Simulation summary

rhodium platinum telluride (RhPt2Te6) (space group C2/m) by WC => density of electronic states g(E) within roughly 0.2 eV on either side of the Fermi level 0.250 states/eV per atom
platinum cadmium silicide (PtCdSi) (space group F-43m) by rVV10 => density of electronic states g(E) within roughly 0.2 eV on either side of the Fermi level 0.431 states/eV per atom, mean Fermi speed 9.397 10⁵ m/s
NaCd3 (space group Pm-3m) by DFT (PBEsol) => density of electronic states g(E) within roughly 0.2 eV on either side of the Fermi level 0.355 states/eV per atom, modulus of rigidity (Hill average) 13.54 GPa, modulus of elasticity (Hill average) 36.37 GPa, c11 50.54 GPa, c12 32.57 GPa, c44 17.82 GPa
TiAl2 (space group Cmmm), +1.2% uniaxial strain along [100] by WC => density of electronic states g(E) within roughly 0.2 eV on either side of the Fermi level 0.461 states/eV per atom
NbAsBr, freestanding sheet by DFT (PBEsol) => density of electronic states g(E) within roughly 0.2 eV on either side of the Fermi level 1.027 states/eV per atom
titanium molybdenum nitride (TiMoN) (space group Imma) by DFT (PBEsol) => density of electronic states g(E) within roughly 0.2 eV on either side of the Fermi level 0.608 states/eV per atom
SiGe (space group I-4m2) by DFT-LDA => density of electronic states g(E) within roughly 0.2 eV on either side of the Fermi level 0.353 states/eV per atom, mean Fermi speed 13.29 10⁵ m/s
NaCl-type LaAs, at 2 GPa by DFT (PBEsol) (remark: doubtful) => density of electronic states g(E) within roughly 0.2 eV on either side of the Fermi level 0.126 states/eV per atom
ZrNb2Si2Ge (space group Cmmm), at 15 GPa by DFT (PBE) => density of electronic states g(E) within roughly 0.2 eV on either side of the Fermi level 0.461 states/eV per atom
AuAlAsCl (space group P3m1) by PBE+rVV10L => density of electronic states g(E) within roughly 0.2 eV on either side of the Fermi level 0.405 states/eV per atom
GeSiCSn (space group Pmm2), at 16 GPa by DFT-LDA => density of electronic states g(E) within roughly 0.2 eV on either side of the Fermi level 0.233 states/eV per atom, mean Fermi speed 8.882 10⁵ m/s
TiCo2Al (space group P4/mmm), -1.5% uniaxial strain along [001] by DFT (PBEsol) => density of electronic states g(E) within roughly 0.2 eV on either side of the Fermi level 0.674 states/eV per atom, mean Fermi speed 2.777 10⁵ m/s, spin polarisation near the Fermi level 7.86 %, largest local spin magnetic moment μ_spin 0.368 μ_B, strain energy 1.542 meV per atom, σ_uniaxial (tensile > 0) -2.723 GPa [lab value: unstrained TiCo2Al (Fm-3m): ordered moment = 0.35 μB (for Co)]
platinum palladium silicide (PtPdSi2) (space group P21/m) by rev-vdW-DF2 => density of electronic states g(E) within roughly 0.2 eV on either side of the Fermi level 0.234 states/eV per atom
RhPt intermetallic (space group R-3m), ε_biax = -1.6% in the (0001) plane by DFT (PBE) => density of electronic states g(E) within roughly 0.2 eV on either side of the Fermi level 1.757 states/eV per atom, mean Fermi speed 4.152 10⁵ m/s, average in-plane normal stress (+ tensile, − compressive) -7.911 GPa
corundum V2O3 (space group R-3c), ε_[0001] = +2.4%, uniaxial by DFT (PBEsol) (remark: doubtful) => density of electronic states g(E) within roughly 0.2 eV on either side of the Fermi level 0.321 states/eV per atom, spin polarisation near the Fermi level -6.38 %
barium lanthanum iron oxide (BaLaFe2O6) (space group Fm-3m), ε_[111] = -1%, uniaxial by DFT (PBEsol) => density of electronic states g(E) within roughly 0.2 eV on either side of the Fermi level 0.338 states/eV per atom, spin polarisation near the Fermi level -46.41 %, largest local spin magnetic moment μ_spin 2.736 μ_B, strain energy 1.072 meV per atom, σ_uniaxial (tensile > 0) -2.765 GPa